DFT results

Task: estimate the LDA result for Hf2Sn2S5Se3 (space group No. 6) (remark: doubtful: it includes the strain energy of another functional's geometry).
Answer: formation enthalpy -0.94 eV/atom

Q: What does PBE give for CoPtF4 (space group No. 65) (using the CoNiF4 cell parameters)?
A: The mean NN distance is 1.956 angstrom and the mean bond length between the Pt site and its 6 nearest neighbours is 2.141 angstrom.

Q: What does PW91 give for a 2D sheet of BiSb3Te6?
A: The valence band maximum below the vacuum level is 5.07 eV.

Task: estimate the GFN1-xTB (tight binding) result for a sheet of TiS2 (remark: without LO-TO splitting).
Answer: ω_max(Γ) 306 cm^-1

Task: estimate the rev-vdW-DF2 result for InB3N4 (space group No. 25).
Answer: mean atomic volume 11.4 Å³ per atom

Q: What does PBE+D3(BJ) give for Ta2NbSe2Te4 (space group No. 8) (uniaxial strain ∥ [001]: -1.5%)?
A: The unit cell dimension a is 14.15 angstrom, the b-axis length is 3.523 angstrom, the c is 8.852 angstrom, the volumetric mass density is 8.895 g/cm3, the mean NN distance is 2.641 angstrom and the minimum distance from Nb to its nearest neighbors is 2.554 angstrom.

Task: estimate the PBE result for GdRh (space group No. 221) (at a pressure of 4 GPa).
Answer: mean atomic volume 20.0 Å³ per atom
Experimentally, GdRh (Pm-3m) at ambient pressure has a volume of 20.27 Å³/atom (diffraction).

Task: estimate the r2SCAN result for HfZr2NbO8 (space group P-4m2) (remark: doubtful: it includes the strain energy of another functional's geometry).
Answer: formation enthalpy -3.50 eV/atom

Task: estimate the PBEsol result for B2 NiMn.
Answer: formation enthalpy 0.04 eV/atom

Task: estimate the PBEsol result for LiLaCdP2 (space group No. 47) (at a pressure of 10 GPa).
Answer: average DOS within approximately ±0.2 eV of the Fermi level 0.206 states/eV per atom

Q: What does r2SCAN give for Ru4Ge3Si (space group No. 146)?
A: The calculated VBM–CBM gap is 0.18 eV.

Task: estimate the PBEsol result for W3MoO12 (space group P4mm) (at 4 GPa) (remark: doubtful).
Answer: mean NN distance 1.809 angstrom and minimum distance from Mo to its nearest neighbors 1.703 angstrom

Task: estimate the GFN1-xTB (tight binding) result for Co3NiSi4 (space group R3) (+3% biaxial strain in the (0001) plane).
Answer: E_strained − E_unstrained 14.48 meV per atom and mean in-plane normal stress in the tension-positive convention 6.159 GPa

Q: What does PBE give for GeSiO4 (space group C2) (+1% biaxial strain in the (010) plane)?
A: The longest O–X distance (X = first-shell neighbor) is 1.771 angstrom and the strain along the (010) plane normal is -0.152 %.

Q: What does PBEsol give for SbTaO4 (space group No. 119)?
A: The unit cell dimension a is 3.964 angstrom, the c is 11.41 angstrom, the volumetric mass density is 6.791 g/cm3 and the mean NN distance is 2.024 angstrom.
In the lab, SbTaO4 (stibiotantalite, Pna21) shows a density of 7.53 g/cm³ (calculated from X-ray cell).

Task: estimate the PET-OMat-S+D3(BJ) (machine-learned potential) result for TaVSe5 (space group Pm) (+2% biaxial strain in the (001) plane).
Answer: mean atomic volume 28.3 Å³ per atom

Task: estimate the PBE result for Hf2WTiO8 (space group C2/m) (-0.8% biaxial strain in the (010) plane).
Answer: mean atomic volume 11.9 Å³ per atom

Task: estimate the rev-vdW-DF2 result for Ti3SSe5 (space group No. 156).
Answer: mean atomic volume 21.0 Å³ per atom

Q: What does PET-OMat-S (machine-learned potential) give for Fe3PtNi (space group P4mm) (+2.4% uniaxial strain along [001])?
A: The E_strained − E_unstrained is 1.777 meV per atom and the uniaxial stress (tension positive) is 1.651 GPa.

Q: What does PBEsol give for rocksalt yttrium mononitride?
A: The mean atomic volume is 14.3 Å³ per atom.
Measurements on it find a volume of 14.65 Å³/atom (diffraction).

Q: What does rev-vdW-DF2 give for indium(I) iodide (space group No. 63) (uniaxial strain ∥ [010]: -1.6%)?
A: The calculated VBM–CBM gap is 1.26 eV.

Task: estimate the MS2 result for Pt2Ni2GeSi3 (space group No. 6).
Answer: average DOS within approximately ±0.2 eV of the Fermi level 0.234 states/eV per atom

Q: What does LDA give for MgZnF4 (space group No. 65) (-1.5% equibiaxial strain in (001))?
A: The calculated lowest direct bandgap is 5.032 eV.

Q: What does PBEsol give for Pd2NiB3 (space group No. 63) (uniaxial strain ∥ [010]: +2%)?
A: The longest B–X distance (X = first-shell neighbor) is 1.817 angstrom and the mean transverse normal strain is -0.771 %.